Calculated properties

PBE0@PBE predicts that ilmenite-type MgSiO3 has a calculated E_g of 8.75 eV. Measurements on MgSiO3 (enstatite, Pbca) find a band gap of 8.8 eV (300 K, normal-incidence specular reflectance).

DFT (PBE) predicts that FeAg (P4/mmm) (remark: doubtful: it includes the strain energy of another functional's geometry) has an enthalpy of mixing ΔH_mix with respect to pure Fm-3m silver and Fm-3m iron of 270.9 meV atom⁻¹.

DFT (PBEsol) predicts that delafossite CuGaO2 (R-3m) (-1.2% biaxial strain in the (0001) plane) has a calculated E_g of 0.97 eV. In experiments on unstrained CuGaO2 (R-3m), the band gap is 2.55 eV (powder, optical absorption).

PET-OMAD-S (machine-learned potential) predicts that Li (Fm-3m) has a cell volume per atom of 20.2 Å³ per atom. As measured, it has a volume of 21.35 Å³/atom (diffraction).

DFT (r2SCAN) gives TaVMoC2 (R3m) a cell volume per atom of 11.4 Å³ per atom.

RPBE predicts that Ca2MoWO8 (I-4) (remark: doubtful) has a harmonic mean of the directional hole effective masses of 2.165 m_0.

DFT (PBE) gives body-centered cubic Ag a cell volume per atom of 18.0 Å³ per atom. Measurements on Ag (Fm-3m) find a volume of 16.87 Å³/atom (diffraction).

DFT (PBEsol) gives KAs4O6Br (P6/mmm) (in the KAs4O6Cl lattice) a harmonic mean of the directional hole effective masses of 0.996 m_0.

DFT (PBEsol) gives Zr2VB6 (R-3m) a formation energy per atom of -0.90 eV/atom.

DFT-LDA predicts that CaBe2P2 (P-3m1) has a calculated E_g of 0.56 eV.

DFT (r2SCAN) predicts that rock-salt ZrN (Fm-3m) has an electronic DOS in a window of about ±0.2 eV centered on the Fermi energy of 0.327 states/eV per atom, an average electron speed at the Fermi level of 10.38 10⁵ m/s, a polarization-averaged intraband plasma energy of 8.887 eV and a direction-averaged ρλ of 6.724 10⁻¹⁶ Ω m². In the lab, ZrN (Fm-3m) shows a plasma energy of 8.07 eV (film, 295 K, Drude-Lorentz fit to published optical spectra).

DFT (PBE) gives TaNb3 (Fm-3m) (remark: doubtful: it includes the strain energy of another functional's geometry) an enthalpy of mixing ΔH_mix with respect to pure Im-3m niobium and Im-3m tantalum of 3.059 meV atom⁻¹.

DFT (PBEsol) predicts that YSn3 (Pm-3m) (on the lattice of YIn3) has an electronic DOS in a window of about ±0.2 eV centered on the Fermi energy of 0.532 states/eV per atom, an average electron speed at the Fermi level of 7.438 10⁵ m/s, a polarization-averaged intraband plasma energy of 7.742 eV and a direction-averaged ρλ of 8.652 10⁻¹⁶ Ω m².

EAM (force field) gives TiMo (Pm-3m) a cell volume per atom of 16.4 Å³ per atom.

DFT (r2SCAN) predicts that ZrTi2B6 (R-3m) (remark: doubtful: it includes the strain energy of another functional's geometry) has an energy of mixing ΔE_mix (reference states: TiB2 and ZrB2, both in space group P6/mmm) of 45.41 meV atom⁻¹.

DFT (r2SCAN) predicts that MgGeN2 (P3m1) has an elastic tensor component C33 of 293.2 GPa, an elastic tensor component C44 of 60.76 GPa, a ν_H of 0.274, a polycrystalline longitudinal sound velocity of 7.676 km/s, a polycrystalline shear wave velocity of 4.285 km/s and a θ_D from elastic constants of 620.5 K.